Simulation summary

Cu2Sb2O2SSe in P4mm, tetragonal | r2SCAN+D3(BJ) | volume 15.4 Å³/atom
alpha-Fe, +2% (110) biaxial strain | PBEsol | volume 11.1 Å³/atom; vs experiment: unstrained Fe (Im-3m): volume 11.64 Å³/atom (10 K, diffraction)